DFT results

Crystal & Space group & Functional & Average volume per atom [Å³/atom] & experiment \\
\hline
LaSc2InN4 & P4/mmm & DFT-r2SCAN & 13.9 & - \\
Nb4N2SnS & P-6m2 & PET-OMat-S (machine-learned potential) & 14.9 & - \\
ordered Ga1.5Al1.5PBi2 & P3m1 & DFT (LDA) & 26.8 & - \\
SrCaRuH6 & F-43m & PET-MAD-S 1.6+D3(BJ) (machine-learned potential) & 11.0 & - \\
CaLaSbTe & R3m & PET-OMAD-S (machine-learned potential) & 32.9 & - \\
Al8NP7 & P-4m2 & GFN1-xTB (tight binding) & 20.3 & - \\
ZnAu2Al & P4/mmm & DFT-PBEsol & 15.6 & - \\
InVO4 & I41/a & DFT-r2SCAN & 10.9 & InVO4 (Cmcm): volume = 13.53 Å³/atom (diffraction) \\
WIr3 & Pm-3m & DFT-HSE06 & 14.3 & WIr3 (P63/mmc): volume = 14.35 Å³/atom (diffraction) \\
PdAg & Pmma & PET-OMAD-S (machine-learned potential) & 15.5 & - \\
WRu3AlGa & I4/mmm & DFT-HSE06 & 13.8 & - \\
Ga5N2As3 & I-4m2 & DFT-r2SCAN & 17.4 & - \\